Calculated properties

compound  space group  case  functional  result  measured
triclinic BiTaO4  P-1, no. 2  -  HSE06  mean atomic volume 13.7 Å^3/atom  BiTaO4 (Pnna): volume = 13.72 Å³/atom (diffraction)
hexagonal Mo2Co3Si(11-21) surface  P6_3/mmc, no. 194  -  r2SCAN  surface energy γ 2.80 J/m^2  -
1T-TiSeS  -  -  r2SCAN+D4  heat of formation -1.42 eV/atom  -
Sc4CuGa3  R-3m  interstitial He  r2SCAN  net cell magnetic moment change ΔM for one added He atom 0.00 μB  -